DFT results

rocksalt zirconium mononitride in #225, at 5 GPa by MS2 => density of states within about 0.2 eV of the Fermi level 0.317 states/eV per atom, mean Fermi velocity 10.59 10⁵ m/s
Sc-Au compound ScAu2 in #139 by optB86b-vdW => density of states within about 0.2 eV of the Fermi level 0.364 states/eV per atom, mean Fermi velocity 5.727 10⁵ m/s
GaAl2PN4 in I-42m, on the lattice of GaAl2BN4 by DFT (PBEsol) => density of states within about 0.2 eV of the Fermi level 0.293 states/eV per atom
copper in #225 by DFT (PBE) => density of states within about 0.2 eV of the Fermi level 0.293 states/eV per atom, mean Fermi velocity 11.27 10⁵ m/s, Drude plasma energy (mean over directions) 9.109 eV, resistivity times mean free path, ρλ (mean over directions) 6.725 10⁻¹⁶ Ω m² [experiment: plasma energy 9.3 eV (bulk, Drude parameter)]
La-Mg compound LaMg2 in #227 by SCAN => density of states within about 0.2 eV of the Fermi level 0.799 states/eV per atom
Hf-Ir compound HfIr3 in #221 by r2SCAN meta-GGA => density of states within about 0.2 eV of the Fermi level 0.640 states/eV per atom, mean Fermi velocity 5.155 10⁵ m/s
Li3Au in Fm-3m, -3% uniaxial strain along [001] by DFT-LDA => density of states within about 0.2 eV of the Fermi level 0.321 states/eV per atom, mean Fermi velocity 7.411 10⁵ m/s, energy relative to the unstrained cell 0.171 meV/atom, uniaxial stress, positive in tension -0.176 GPa
titanium molybdenum carbide (TiMoC) in #160 by r2SCAN meta-GGA => density of states within about 0.2 eV of the Fermi level 0.680 states/eV per atom, mean Fermi velocity 2.636 10⁵ m/s, Drude plasma energy (mean over directions) 3.217 eV, Drude plasma energy (in the basal plane) 3.105 eV, Drude plasma energy (along c) 3.430 eV, resistivity times mean free path, ρλ (mean over directions) 14.71 10⁻¹⁶ Ω m²
ScZn in Fd-3m by DFT-LDA => density of states within about 0.2 eV of the Fermi level 1.595 states/eV per atom, mean Fermi velocity 1.879 10⁵ m/s
Ag-Ni-Sn compound AgNi2Sn in #225 by SCAN => density of states within about 0.2 eV of the Fermi level 0.528 states/eV per atom, mean Fermi velocity 6.598 10⁵ m/s
Ru-Al compound Ru2Al3 in #139, on the lattice of W2Al3 by LDA (VWN) => density of states within about 0.2 eV of the Fermi level 0.305 states/eV per atom
SiTi3N2 in #38 by r2SCAN meta-GGA => density of states within about 0.2 eV of the Fermi level 0.556 states/eV per atom, shear modulus (Hill average) 34.17 GPa, Young's modulus (Hill average) 95.68 GPa, Drude plasma energy (mean over directions) 3.033 eV, resistivity times mean free path, ρλ (mean over directions) 16.09 10⁻¹⁶ Ω m², Poisson's ratio (Hill average) 0.400
cubic rhenium trioxide, -1% biaxial strain in the (111) plane by DFT (PBEsol) (remark: doubtful) => density of states within about 0.2 eV of the Fermi level 0.213 states/eV per atom
Zr2Ga in I4/mcm by r2SCAN meta-GGA => density of states within about 0.2 eV of the Fermi level 0.892 states/eV per atom, Drude plasma energy (mean over directions) 4.101 eV, Drude plasma energy (in the basal plane) 3.571 eV, Drude plasma energy (along c) 4.996 eV, resistivity times mean free path, ρλ (mean over directions) 12.38 10⁻¹⁶ Ω m², resistivity times mean free path, ρλ (in the basal plane) 15.12 10⁻¹⁶ Ω m²
cubic scandium mononitride, -1.2% biaxial strain in the (001) plane by AM05 => density of states within about 0.2 eV of the Fermi level 0.033 states/eV per atom, energy relative to the unstrained cell 5.216 meV/atom, mean in-plane stress, positive in tension -6.137 GPa
sodium tantalum arsenide (NaTaAs2) in #166 by r2SCAN meta-GGA => density of states within about 0.2 eV of the Fermi level 0.288 states/eV per atom, mean Fermi velocity 5.671 10⁵ m/s
Y-Zn-Sn compound YZnSn in #186, on the lattice of YAuSn by DFT (PBEsol) => density of states within about 0.2 eV of the Fermi level 0.483 states/eV per atom, Drude plasma energy (mean over directions) 4.158 eV, Drude plasma energy (in the basal plane) 3.863 eV, Drude plasma energy (along c) 4.693 eV, resistivity times mean free path, ρλ (mean over directions) 16.51 10⁻¹⁶ Ω m², resistivity times mean free path, ρλ (in the basal plane) 19.39 10⁻¹⁶ Ω m²
La-Mg compound LaMg in #221, on the lattice of LaZn by rSCAN => density of states within about 0.2 eV of the Fermi level 0.837 states/eV per atom, mean Fermi velocity 4.590 10⁵ m/s
Y-Au-Sn compound YAuSn in #186 by r2SCAN meta-GGA => density of states within about 0.2 eV of the Fermi level 0.114 states/eV per atom
PtTe in P-6m2, on the lattice of ZrTe by r2SCAN meta-GGA => density of states within about 0.2 eV of the Fermi level 0.676 states/eV per atom, mean Fermi velocity 5.138 10⁵ m/s, Drude plasma energy (mean over directions) 5.950 eV, Drude plasma energy (in the basal plane) 5.684 eV, Drude plasma energy (along c) 6.449 eV, resistivity times mean free path, ρλ (mean over directions) 9.567 10⁻¹⁶ Ω m²
Mg3S2 in R32 by DFT (PBEsol) => density of states within about 0.2 eV of the Fermi level 0.438 states/eV per atom
Ta-Ti-Mo compound TaTiMo2 in #10 by optB88-vdW => density of states within about 0.2 eV of the Fermi level 1.169 states/eV per atom, mean Fermi velocity 3.895 10⁵ m/s
anti-CdI2-type silver(I) oxide by DFT (PBE) => density of states within about 0.2 eV of the Fermi level 0.661 states/eV per atom, mean Fermi velocity 3.449 10⁵ m/s
NiB in Cmcm, at 6 GPa by revPBE => density of states within about 0.2 eV of the Fermi level 0.279 states/eV per atom, mean Fermi velocity 4.818 10⁵ m/s
LuAl3 in Pm-3m, on the lattice of ScAl3 by optB88-vdW => density of states within about 0.2 eV of the Fermi level 0.303 states/eV per atom, mean Fermi velocity 7.861 10⁵ m/s
RuRhNiAl3 in P4mm by rSCAN => density of states within about 0.2 eV of the Fermi level 0.248 states/eV per atom
sodium in #229 by r2SCAN meta-GGA => density of states within about 0.2 eV of the Fermi level 0.442 states/eV per atom, mean Fermi velocity 11.21 10⁵ m/s, Drude plasma energy (mean over directions) 6.116 eV, resistivity times mean free path, ρλ (mean over directions) 14.29 10⁻¹⁶ Ω m² [experiment: plasma energy 5.7 eV (Drude fit to optical data)]
Heusler AlPd2Sc by DFT-LDA => density of states within about 0.2 eV of the Fermi level 0.468 states/eV per atom, mean Fermi velocity 6.326 10⁵ m/s
perovskite-type InSc3B by DFT (PBE) => density of states within about 0.2 eV of the Fermi level 0.939 states/eV per atom
bct indium, +1.5% biaxial strain in the (110) plane by DFT (PBE) => density of states within about 0.2 eV of the Fermi level 0.424 states/eV per atom, mean Fermi velocity 15.51 10⁵ m/s, Drude plasma energy (mean over directions) 10.57 eV, resistivity times mean free path, ρλ (mean over directions) 7.212 10⁻¹⁶ Ω m², mean in-plane stress, positive in tension 0.162 GPa [experiment: unstrained In (I4/mmm): plasma energy 10.9 eV (unrestricted Drude plus two-Lorentz fit)]
AuCu3-type YIn3 in Pm-3m, at 6 GPa by DFT-LDA => density of states within about 0.2 eV of the Fermi level 0.428 states/eV per atom
TaTi2C2N in #164, on the lattice of Hf2TaC2N by optB88-vdW => density of states within about 0.2 eV of the Fermi level 0.409 states/eV per atom